1. Rb<sub>2</sub>Pd<sub>3</sub>Se<sub>4</sub> (space group Fddd): AM05 (remark: doubtful: it includes the strain energy of another functional's geometry) formation energy from the elements -0.74 eV/atom
2. SrMn<sub>3</sub>Pb<sub>6</sub> (space group Cmcm): GGA-PBE atomic volume 26.8 A^3/atom
3. rock-salt TiN (space group Fm-3m): GGA-PBE density of states N(E) averaged over approximately E<sub>F</sub> ± 0.2 eV 0.429 states/eV per atom, average Fermi velocity 6.951 10⁵ m/s
4. rutile TiO<sub>2</sub>, uniaxial [100] strain of -1%: GW (G0W0@PBEsol) (remark: doubtful: the step to a band edge, which was taken from another method's bands, may not hold here) computed E<sub>g</sub> 3.24 eV; vs measured: unstrained TiO2 (rutile, P42/mnm): band gap = 3.05 eV
5. PtNi2 (space group P-3m1): SevenNet-l3i5 (machine-learned potential) formation energy from the elements 0.01 eV/atom
6. Heusler LiAg<sub>2</sub>In: PBE+D3(BJ) formation energy from the elements -0.24 eV/atom
7. MnZnS<sub>2</sub> (space group Cm), +1% biaxial strain parallel to (001), zero out-of-plane strain: HSE magnetization M 0.00 Bohr magnetons per atom
8. PtSi (space group Pm-3m): revPBE density of states N(E) averaged over approximately E<sub>F</sub> ± 0.2 eV 0.329 states/eV per atom, average Fermi velocity 9.850 10⁵ m/s
9. B<sub>4</sub>N<sub>3</sub>As (space group P-6m2): RPBE+D3 formation energy from the elements 0.31 eV/atom
10. GeO<sub>2</sub> (space group P3<sub>1</sub>21), P = 6 GPa: DFT-LDA atomic volume 11.4 A^3/atom; vs measured: GeO2 (P42/mnm) at ambient pressure: volume = 9.26 Å³/atom (diffraction)
11. InGaAsSb (space group Pmm2), +2.4% biaxial strain parallel to (001), zero out-of-plane strain: PET-MAD-S 1.6 (machine-learned potential) softest optical mode frequency at q = 0 (negative if unstable) 60.18 cm-1
12. RbLaAu4O8 (space group I-4): HSE06@PBE computed lowest direct bandgap 3.257 eV
13. CdZnS<sub>2</sub> (space group Ima2), -4.5% isotropic strain within the (100) plane: r²SCAN electron effective mass 0.18 m_0
14. Cd4SeTe3 (space group P3m1), -1% biaxial strain in the (0001) plane: bond-order (force field) softest optical mode frequency at q = 0 (negative if unstable) 33.65 cm-1
15. PtSe<sub>2</sub> (space group P-3m1), constrained to the PtS<sub>2</sub> lattice: r²SCAN density of states N(E) averaged over approximately E<sub>F</sub> ± 0.2 eV 0.235 states/eV per atom
16. ScAlTe2H2 (space group Pmm2), at 16 GPa: GGA-PBE density of states N(E) averaged over approximately E<sub>F</sub> ± 0.2 eV 0.162 states/eV per atom
17. α-BiB<sub>3</sub>O<sub>6</sub>, +1.5% isotropic strain within the (100) plane: PET-MAD-S 1.6 (machine-learned potential) (remark: doubtful: it relaxed to a cell whose proportions differ from the given one's by over 8%) E<sub>strain</sub> 1.115 meV/atom, average in-plane normal stress (+ tensile, − compressive) 1.042 GPa
18. BAl<sub>2</sub>AsSb<sub>2</sub> (space group P3m1): GW (G0W0@PBE) computed E<sub>g</sub> 0.57 eV
19. CrTe<sub>2</sub>, isolated sheet, uniaxial strain of +0.8% parallel to the shortest primitive vector: DFT-LDA computed E<sub>g</sub> 0.00 eV
20. Hg2CuTi-type Ti<sub>2</sub>CoSi: GGA-PBE maximum site-projected spin moment 1.161 μB
21. Nb<sub>2</sub>WMo<sub>2</sub> (space group R-3m), -2% isotropic strain within the (0001) plane: GGA-PBEsol density of states N(E) averaged over approximately E<sub>F</sub> ± 0.2 eV 0.527 states/eV per atom, average in-plane normal stress (+ tensile, − compressive) -6.663 GPa
22. Na<sub>4</sub>Au<sub>2</sub>SbAs (space group Amm2), constrained to the Na<sub>4</sub>Ag<sub>2</sub>SbAs lattice: GGA-PBE ⟨d<sub>NN</sub>⟩ 2.844 Å, average of the 4 shortest interatomic distances from the Au site 2.756 Å
23. Zn3SeTe2 (space group P3m1), +2% biaxial strain in the (0001) plane: GGA-PBEsol computed E<sub>g</sub> 0.67 eV
24. CaZnF2I2 (space group R-3m): PET-MAD-S 1.6+D3(BJ) (machine-learned potential) atomic volume 31.8 A^3/atom
25. ScTiC<sub>2</sub> (space group R-3m): PBE+SOC density of states N(E) averaged over approximately E<sub>F</sub> ± 0.2 eV 0.440 states/eV per atom, average Fermi velocity 5.593 10⁵ m/s
26. Hf2VTiO8 (space group Pmm2): r²SCAN maximum site-projected spin moment 0.884 μB
27. Sr2HfZrO6 (space group P4mm): SevenNet-0 (machine-learned potential) atomic volume 14.6 A^3/atom
28. B2 CoAl (space group Pm-3m), ε = +2.25% along [001], all other strain components zero: WC density of states N(E) averaged over approximately E<sub>F</sub> ± 0.2 eV 0.431 states/eV per atom
29. BiSbSeTe<sub>2</sub>, isolated sheet, +3% in-plane uniaxial strain perpendicular to the shortest lattice vector: PBE0@PBE E<sub>vac</sub> − E<sub>CBM</sub> 4.30 eV
30. InScO<sub>3</sub> (space group P3m1), +2.4% isotropic strain within the (11-20) plane: DFT-LDA (remark: doubtful) harmonic average of the effective mass of holes over crystal directions 1.229 m_0
31. CdZn<sub>3</sub>S<sub>2</sub>Te<sub>2</sub> (space group Cmm2), uniaxial [001] strain of +1.5%: AM05 computed lowest direct bandgap 0.706 eV
32. BaTbMn<sub>2</sub>O<sub>6</sub> (space group Cmmm): PBE+U atomic volume 12.0 A^3/atom